DFT (PBE) run on Ta2Si (space group I4/mcm) finished: E_f = -0.55 eV/atom [experiment: formation enthalpy -127 kJ/mol (298 K)]
DFT-LDA run on TiWC (space group P3m1) finished: calculated band gap = 0.00 eV
r²SCAN+D3(BJ) run on PtSeS (space group P3m1), +3% biaxial strain parallel to (0001) finished: (0001) out-of-plane strain = -6.118 %
PBE+U run on RbNi2F5 (space group Imma) finished: a-axis length = 6.274 Å, unit cell dimension b = 7.429 Å, c = 10.57 Å
PBE+D3(BJ) run on Si, atomically thin sheet finished: electron work function = 4.72 eV
r2SCAN meta-GGA run on Na2TiWO6 (space group P4/mmm) finished: a-axis length = 3.856 Å, c = 7.786 Å, mass density = 5.359 g cm⁻³, mean distance to the closest neighbouring atom = 2.027 Å
PET-OMAD-S (machine-learned potential) run on TaWC2 (space group Fd-3m) finished: relative energy vs. R-3m ordering = 0.210 meV/atom
optB86b-vdW run on Na4SeSO8 (space group F222), -1.2% strain applied along the [100] axis finished: calculated minimum vertical band gap = 4.035 eV
DFT (PBEsol) run on Sr2BiTaO6 (space group Pmm2), P = 4 GPa finished: a-axis length = 3.943 Å, unit cell dimension b = 7.629 Å, c = 5.216 Å, mass density = 6.997 g cm⁻³, mean distance to the closest neighbouring atom = 2.074 Å, smallest first-neighbour distance of oxygen = 1.861 Å
r²SCAN+D3(BJ) run on cubic BP finished: Hill-averaged Poisson ratio = 0.117, empirical-model Hv = 26.97 GPa, polycrystalline longitudinal sound velocity = 11.68 km/s, isotropic aggregate V_S = 7.692 km/s, Debye temperature from elastic wave velocities = 1111 K [experiment: Poisson's ratio 0.19, Knoop hardness 3200 kgf/mm² (cubic, 298 K), Debye temperature 975 K (adamantine, single crystal)]
DFT (PBE) run on wolframite-type ZnWO4, +1% biaxial strain parallel to (001) finished: atomic volume = 11.6 Å3/atom [experiment: unstrained ZnWO4 (P2/c): volume 11.07 Å³/atom (293 K, diffraction)]
PBE0 run on BaTiO3 (space group Amm2), +2.4% biaxial strain parallel to (001) finished: calculated minimum vertical band gap = 4.746 eV [experiment: unstrained BaTiO3 (tetragonal, P4mm): smallest direct gap 3.13 eV (single crystal, 298 K, from k^2 extrapolation, optical absorption edge)]
DFT (PBEsol) run on Ni2SO (space group P4/mmm) (remark: doubtful) finished: density of electronic states g(E) within roughly 0.2 eV on either side of the Fermi level = 0.825 states/eV per atom, Fermi-surface average of v_F = 4.646 10⁵ m/s
DFT (PBEsol) run on CsCl-type ScPd finished: bulk modulus B = 125 GPa
CHGNet 0.3.0 (machine-learned potential) run on La2ScAlO6 (space group P4/mmm) finished: atomic volume = 12.4 Å3/atom
PBE+D4 run on trigonal Te (space group P3121), -1% biaxial strain parallel to (0001) finished: E_strained − E_unstrained = 0.912 meV/atom, mean in-plane stress σ_∥ (positive = tensile) = -0.467 GPa
PET-OMAD-S (machine-learned potential) run on InB2N3 (space group Cmc21), -0.75% biaxial strain parallel to (100) finished: atomic volume = 8.2 Å3/atom
PBE+U run on LiCoP2O7 (space group P1) finished: maximum local spin moment = 3.160 μ_B
PET-MAD-S 1.6 (machine-learned potential) run on ScTiN2 (space group Pmmn) (remark: without LO-TO splitting) finished: top zone-centre optical mode = 591 cm⁻¹
HSE06@PBE run on SnSi5C6 (space group Cm), -0.75% strain applied along the [001] axis finished: calculated band gap = 2.89 eV
BLYP run on CoCu3 (space group Cmmm) finished: magnetic moment = 0.33 Bohr magnetons per atom
r2SCAN meta-GGA run on NbW3S8 (space group P-6m2), +2% uniaxial strain along [0001], other dimensions held finished: calculated band gap = 0.00 eV
DFT-LDA run on Cd4S3Se (space group P3m1) finished: atomic volume = 25.2 Å3/atom
PBE+D3(BJ) run on NbMoSe4 (space group P-6m2) finished: E_f = -0.75 eV/atom
WC run on eta-AuSn4 (space group Ccce) finished: density of electronic states g(E) within roughly 0.2 eV on either side of the Fermi level = 0.427 states/eV per atom
EAM (force field) run on NiAg (space group R-3m), +3% biaxial strain parallel to (11-20) finished: atomic volume = 15.0 Å3/atom
DFT (PBEsol) run on Na2CoGeO4 (space group Pmn21), -1% biaxial strain parallel to (100) finished: maximum local spin moment = 2.487 μ_B, E_strained − E_unstrained = 1.397 meV/atom, mean in-plane stress σ_∥ (positive = tensile) = -1.485 GPa [experiment: unstrained Na2CoGeO4 (phase not stated): ordered moment 3 μB (for Co, 1.2 K)]
DFT (PBE) run on GaCu2Zn (space group P4/mmm), at the lattice parameters of NiCu2Zn finished: density of electronic states g(E) within roughly 0.2 eV on either side of the Fermi level = 0.247 states/eV per atom, Fermi-surface average of v_F = 11.39 10⁵ m/s
r2SCAN meta-GGA run on c-In2O3, -1% biaxial strain parallel to (001) finished: calculated band gap = 1.66 eV [experiment: unstrained In2O3 (Ia-3): band gap 2.6 eV (298 K, indirect)]
DFT-LDA run on body-centered cubic Ru finished: density of electronic states g(E) within roughly 0.2 eV on either side of the Fermi level = 1.831 states/eV per atom, Fermi-surface average of v_F = 3.899 10⁵ m/s
MACE-MPA-0 (machine-learned potential) run on LaYO3 (space group P-3m1), +0.5% biaxial strain parallel to (10-10) finished: atomic volume = 15.3 Å3/atom
DFT (PBE) run on Ba2ZrSnO6 (space group Fm-3m), -0.75% uniaxial strain along [111] finished: atomic volume = 14.8 Å3/atom